Computed values

PBE predicts that Zn replacing In (Zn_In) in AlInS3 [R32] (1 out of 6) has a lattice constant a of 6.353 Å, a lattice constant c of 17.02 Å, a mean distance from the doped site to its 6 nearest neighbours of 2.589 Å and a change in volume per atom of -1.436 %. As measured, In3Y (Pm-3m) has a = 4.593 Å. r²SCAN gives AuCu3-type In3Y [Pm-3m] a lattice constant a of 4.618 Å, a density of 7.305 g/cm³, a mean distance to the nearest neighbour of 3.266 Å and a shortest distance between two atoms of 3.266 Å. PBE gives PdIrGe [P31m] a lattice constant a of 6.473 Å and a lattice constant c of 3.833 Å. PBEsol gives Ga3PAsSb [Imm2] a lattice constant a of 4.060 Å, a lattice constant b of 4.061 Å and a lattice constant c of 17.18 Å. PBE gives N replacing O (N_O) in ordered Mg0.5Zn0.5O [P-4m2] (1 out of 16) a lattice constant a of 3.280 Å, a lattice constant c of 4.589 Å, a mean distance from the doped site to its 4 nearest neighbours of 2.023 Å and a change in volume per atom of 0.579 %. In experiments on CdAs2O6 (P-31m), a = 4.83, c = 4.87 Å (PbSb2O6 type). PBEsol predicts that CdAs2O6 [P-31m] has a lattice constant a of 4.880 Å and a lattice constant c of 4.889 Å. PBE predicts that S substituting for N in Ta2NbN3 [P-6] (1 in 18) has a lattice constant a of 5.286 Å, a lattice constant c of 2.941 Å, a mean distance from the doped site to its 5 nearest neighbours of 2.342 Å and a change in volume per atom of 2.780 %. rev-vdW-DF2 predicts that ordered SnS0.25Se0.5Te0.25 [Pm] has a lattice constant a of 4.586 Å, a lattice constant b of 4.210 Å, a lattice constant c of 11.70 Å, a density of 5.827 g/cm³, a mean distance to the nearest neighbour of 2.763 Å and a β of the conventional cell of 90.42 °.